Calculated properties

formula	space group	system	method	theoretical lowest direct band-gap energy E_dir [eV]	experimental value
Sr5TeSe4	I4/mmm, No. 139	at 1 GPa	DD-RSH-CAM	3.438	-
Rb2Li2ZnCdSe4	C222	-	evGW0@PBEsol	3.044	-
ZnMg3S3Se	R3m, No. 160	-	DFT-r2SCAN	2.806	-
magnesium zinc oxide MgZnO2	P3m1, No. 156	+1% biaxial strain in the (0001) plane	TASK	3.107	MgZnO2 (alloy, P63mc): band gap = 4.5 eV (film)
indium gallium aluminum phosphide In2Ga2AlP5	Imm2, No. 44	-	TASK	2.201	-
titania (TiO2)	P2_1/c, No. 14	-	DFT-r2SCAN	3.787	TiO2 (anatase, I41/amd): smallest direct gap = 3.98 eV (experiment quoted from earlier work)
ZrSn2S4Se2	Cm, No. 8	-	r²SCAN+D3(BJ)	1.236	-
SbN9	R-3, No. 148	-	evGW@r²SCAN	5.339	-
cesium silver magnesium telluride CsAgMgTe2	I-4m2, No. 119	-	PBEsol+D3(BJ)-ATM	1.797	-
strontium platinum oxide Sr2PtO4	Cmmm, No. 65	on the lattice of Ca2PtO4	DFT-r2SCAN	1.369	-
TeSe2	P4_12_12, No. 92	-	HISS+SOC	1.572	-
potassium sodium lithium selenide KNaLi2Se2	P4mm, No. 99	-	WC	2.187	-